Computed values

With DFT-r2SCAN, we obtain for CuZnIn (F-43m) an electron-phonon resistivity at 300 K of 5.0 μΩ·cm. With DFT-PBEsol, we obtain for orthorhombic InZn2CdSr (Imm2) an electron-phonon resistivity at 300 K of 16.6 μΩ·cm. Calculations on monoclinic Nb2WC3 (Cm) with DFT-PBEsol yield an electron-phonon resistivity at 300 K of 39.1 μΩ·cm. Calculations on tetragonal Cu2VMoGe4 (P4mm) with DFT-PBEsol (remark: doubtful) yield an electron-phonon resistivity at 300 K of 126.6 μΩ·cm. With DFT-PBEsol, we obtain for LaAgPdIn (R3m) an electron-phonon resistivity at 300 K of 71.4 μΩ·cm. With DFT-PBEsol, we obtain for full-Heusler SnPd2Lu an electron-phonon resistivity at 300 K of 44.4 μΩ·cm. In experiments on it, the resistivity is 64.4 μΩ cm (polycrystal, 300 K, ac van der Pauw four-probe). With DFT-PBEsol, we obtain for SrAl (R-3m) an electron-phonon resistivity at 300 K of 34.4 μΩ·cm. Calculations on tetragonal MoV2Si (P42/mmc) with DFT-r2SCAN yield an electron-phonon resistivity at 300 K of 65.7 μΩ·cm. Calculations on hexagonal NbCaB4 (P6/mmm) with DFT-r2SCAN yield an electron-phonon resistivity at 300 K of 20.5 μΩ·cm. Calculations on orthorhombic Al3CuTiPt (Pmm2) with DFT-r2SCAN yield an electron-phonon resistivity at 300 K of 25.9 μΩ·cm. Calculations on tetragonal IrLaSiP (P4/nmm) with DFT-PBEsol yield an electron-phonon resistivity at 300 K of 35.9 μΩ·cm. With DFT-PBEsol, we obtain for MoW3 (P2/m) an electron-phonon resistivity at 300 K of 5.3 μΩ·cm. Calculations on hexagonal InHfTaC (P-6m2) (with the lattice vectors of TaNbInC) with DFT-r2SCAN yield an electron-phonon resistivity at 300 K of 24.8 μΩ·cm. With DFT-PBEsol, we obtain for rhombohedral AuBa (R-3m) an electron-phonon resistivity at 300 K of 35.3 μΩ·cm. Calculations on hexagonal lutetium monoxide (P63/mmc) (with the lattice vectors of ScO) with DFT-r2SCAN yield an electron-phonon resistivity at 300 K of 17.9 μΩ·cm. With DFT-PBEsol, we obtain for orthorhombic IrLa2 (Pnnm) an electron-phonon resistivity at 300 K of 62.6 μΩ·cm. With DFT-PBEsol, we obtain for hexagonal ordered Hf2In0.5Al0.5 (P-6m2) (with the lattice vectors of Sc4InAl) an electron-phonon resistivity at 300 K of 66.4 μΩ·cm. With DFT-r2SCAN, we obtain for Ti2Ru3IrAl2 (I-4m2) an electron-phonon resistivity at 300 K of 16.3 μΩ·cm. Calculations on hexagonal ReZrSi (P-62m) with DFT-PBEsol yield an electron-phonon resistivity at 300 K of 44.2 μΩ·cm. Calculations on VSiSb (P4/nmm) (on the lattice of NbSiSb) with DFT-r2SCAN (remark: doubtful) yield an electron-phonon resistivity at 300 K of 39.0 μΩ·cm. With DFT-r2SCAN, we obtain for tetragonal Cu3Pt2Mo3 (P-4m2) an electron-phonon resistivity at 300 K of 33.9 μΩ·cm. Calculations on Ti3W5 (I-4m2) with DFT-PBEsol yield an electron-phonon resistivity at 300 K of 20.0 μΩ·cm. Calculations on hexagonal AlNbTiC (P63mc) with DFT-r2SCAN yield an electron-phonon resistivity at 300 K of 18.7 μΩ·cm. As measured, AlNbTiC (P63/mmc) has a resistivity of 78 μΩ cm (300 K). With DFT-PBEsol, we obtain for Au2Pt (Immm) (on the lattice of Rh2Pt) an electron-phonon resistivity at 300 K of 1.4 μΩ·cm. With DFT-PBEsol, we obtain for MnP-type nickel monosilicide (-3% axial strain along [001] at fixed cross-section) an electron-phonon resistivity at 300 K of 8.2 μΩ·cm. When unstrained NiSi (Pnma) is measured, the resistivity is 20.2 μΩ cm (293 K). With DFT-PBEsol, we obtain for Nb2AlC (R-3m) an electron-phonon resistivity at 300 K of 28.6 μΩ·cm. In experiments on Nb2AlC (211 MAX phase, P63/mmc), the resistivity is 39 μΩ cm (300 K). With DFT-r2SCAN, we obtain for rhombohedral TaSrN2 (R-3m) (with the lattice vectors of CaTaN2) an electron-phonon resistivity at 300 K of 28.3 μΩ·cm. Calculations on hexagonal Cu4NiCa (P-6m2) with DFT-PBEsol yield an electron-phonon resistivity at 300 K of 6.6 μΩ·cm. Calculations on trigonal W2NbTa3C3 (P3m1) with DFT-PBEsol yield an electron-phonon resistivity at 300 K of 20.0 μΩ·cm. Calculations on hexagonal InCu5 (P-62m) with DFT-PBEsol yield an electron-phonon resistivity at 300 K of 4.3 μΩ·cm. With DFT-PBEsol, we obtain for hexagonal GaW4GeC2 (P-6m2) (with the lattice vectors of V4GaGeC2) an electron-phonon resistivity at 300 K of 25.7 μΩ·cm. Calculations on trigonal Mo4TiTa (P-3m1) with DFT-PBEsol yield an electron-phonon resistivity at 300 K of 8.7 μΩ·cm.